Computed values

Within DFT (PBE), MnP-type nickel monosilicide (001) (space group Pnma, #62) (8.3 Å slab) is found to have an E_surf of 1.88 J/m2. Within DFT (PBE), orthorhombic NbTi2N3 (010) (space group Immm, #71) (6.5 Å slab) is found to have a vacuum work function of 2.86 eV. Within DFT (PBE), WC-type molybdenum mononitride (11-20) (space group P-6m2, #187) (8.6 Å slab) is found to have an average nearest-neighbor distance of 2.122 Å, a vertical distance between the film's topmost and bottommost nuclei of 7.058 Å and a minimum atomic pair distance r_min of 2.081 Å. hexagonal hafnium monocarbide (11-20) (space group P6_3mc, #186) (7.6 Å slab) was studied in DFT (PBEsol), where its average nearest-neighbor distance equals 2.173 Å, its vertical distance between the film's topmost and bottommost nuclei equals 6.216 Å and its minimum atomic pair distance r_min equals 2.124 Å. MgZnSi2O6 (space group R3) was studied in rigid-ion Morse (force field), where its c44 equals 63.71 GPa, its highest zone-center phonon frequency of the computed cell equals 920.5 1/cm, its Poisson's ratio (Voigt–Reuss–Hill average) equals 0.322, its longitudinal acoustic velocity (polycrystalline average) equals 8.248 km/s, its transverse acoustic velocity v_T in polycrystalline form equals 4.228 km/s and its Debye temperature Θ_D from the average sound velocity equals 673.8 K. cubic sulphur (001) (space group Pm-3m, #221) (5.1 Å slab) was studied in DFT (PBEsol), where its E_surf equals 0.32 J/m2. The point defect Sn_Ga in rhombohedral GaIn2ScO6 (space group R3, #146) (1/4 substitution) was studied in DFT (PBE), where its lattice parameter a equals 5.425 Å, its unit-cell edge length c equals 14.52 Å, its average of the 6 shortest interatomic distances from the doping site equals 2.124 Å and its lattice volume change on a per-atom basis equals 2.539 %. The (001) surface of ZrOSe (space group P213) (11.6 Å film) was studied in HSE03, where its EA equals 2.74 eV. orthorhombic NiCo3B2 (110) (space group Fmm2, #42) (5.4 Å slab) was studied in SevenNet-0 (machine-learned potential), where its E_surf equals 2.20 J/m2. hexagonal close-packed metallic lead was studied in rev-vdW-DF2, where its atomic volume equals 30.8 Å3/atom. In the lab, it shows a volume of 29.31 Å³/atom (diffraction). A neutral Te-on-S antisite (site 1 of 2) in SnSTe (space group P3m1) (24-atom cell, from the pure elements) was studied in DFT-LDA, where its formation enthalpy equals 0.58 eV. trigonal Zn3Cd3TeS2Se3 (space group P31m, #157) was studied in PET-OMAD-S (machine-learned potential), where its atomic volume equals 24.9 Å3/atom. The (11-20) surface of VNbC2 (space group P-6m2) (7.3 Å film) was studied in PET-OMat-S (machine-learned potential), where its E_surf equals 2.35 J/m2. orthorhombic WTaGe2Si2 (010) (space group Amm2, #38) (4.6 Å slab) was studied in DFT (PBEsol), where its E_surf equals 2.03 J/m2. The point defect V_As^{×} (site 2 of 2) in trigonal ordered AlP0.5As0.5 (space group P3m1, #156) (32-atom host supercell, chemical potentials taken from the elemental phases) was studied in PBEsol+D3(BJ) (remark: doubtful), where its formation enthalpy equals 3.76 eV. 2H-tungsten telluride was studied in HSE06@PBE, where its calculated energy band gap equals 1.17 eV. Experimentally, WTe2 (Pmn21) has a band gap of 0.07 eV (nanostructure, 1 layer, micro-focus laser ARPES at 30-40 K). The point defect Ca_Y in L12 yttrium trialuminide (space group Pm-3m, #221) (with 12.5% calcium) was studied in DFT (PBEsol), where its mean density of states in a window of roughly ±0.4 eV centred on E_F equals 0.315 states/eV per atom. Within r2SCAN meta-GGA, the (110) surface of Ru2PtNi2Al5 (space group P4/mmm) (4.3 Å film) is found to have an average nearest-neighbor distance of 2.477 Å, a vertical distance between the film's topmost and bottommost nuclei of 2.312 Å and a minimum atomic pair distance r_min of 2.436 Å. trigonal ZnMg2S3 (11-20) (space group P-3m1, #164) (5.4 Å slab) was studied in PET-MAD-S 1.6 (machine-learned potential), where its E_surf equals 1.08 J/m2. 2H-WS2 (space group P63/mmc) was studied in PW91 (remark: doubtful: it includes the strain energy of another functional's geometry), where its enthalpy of formation equals -0.82 eV per atom. When WS2 (P63/mmc) is measured, the formation enthalpy is -259.4 kJ/mol (C7, 298.15 K). The (11-20) surface of wurtzite MgO (space group P63mc) (6.6 Å film) was studied in revPBE+D3(BJ) (remark: doubtful: it includes the strain energy of another functional's geometry), where its E_surf equals 1.95 J/m2. When MgO (Fm-3m) is measured, the mean surface energy is 1 J/m² (298 K, in vacuum or inert gas). Within PBE+D3(BJ), rhombohedral ZnSiSb2 (space group R3m, #160) is found to have a lattice parameter a of 4.282 Å and a unit-cell edge length c of 20.73 Å. The (10-10) surface of InScS3 (space group P63/mmc) (7.2 Å film) was studied in DFT (PBE), where its ionization energy equals 6.11 eV. cubic palladium diantimonide (001) (space group Pa-3, #205) (6.5 Å slab) was studied in vdW-DF-C09 (remark: doubtful: it includes the strain energy of another functional's geometry), where its E_surf equals 1.00 J/m2. Within DFT-LDA, a sheet of Hf4Te7Se (remark: doubtful: it includes the strain energy of another functional's geometry) is found to have a mixing enthalpy ΔH_mix with respect to HfSe2 and HfTe2 in the same 2D structure of 0.390 meV per atom. spinel cadmium chromium sulfide was studied in WC, where its max. atomic spin moment m_s equals 2.863 μ_B. Measurements on CdCr2S4 (Fd-3m) find an ordered moment of 3 μB (normal cubic spinel, single crystal, for Cr, 2 K, SQUID magnetometry). Within r2SCAN meta-GGA, the point defect V_Au^{×} in L12 AgAu3 (space group Pm-3m, #221) (Ag-rich case, periodic cell with 32 atoms) is found to have a formation enthalpy of 0.55 eV. Within DFT (PBEsol), orthorhombic ordered Zr0.5Ti0.5Si (space group Pmn2_1, #31) is found to have a lowest ω_opt(Γ) (< 0 if imaginary) of 159.6 1/cm. Within DFT (PBE), Al substituting for Hf in HfPtS2Se2 (space group Imm2) (1 in 4) is found to have a substitution energy E_sub of 2.02 eV. The (11-20) surface of CoAuIn4 (space group R-3m) (9.1 Å film) was studied in r2SCAN meta-GGA, where its mean density of states in a window of roughly ±0.2 eV centred on E_F equals 0.627 states/eV per atom. tetragonal barium iron tantalate (space group P4/mmm, #123) was studied in DFT (PBEsol), where its c13 equals 90.03 GPa, its c33 equals 176.3 GPa, its c44 equals 95.88 GPa and its max. atomic spin moment m_s equals 3.363 μ_B. orthorhombic IrTiSi2 (100) (space group Pmn2_1, #31) (5.9 Å slab) was studied in PET-MAD-S 1.6 (machine-learned potential), where its E_surf equals 1.56 J/m2.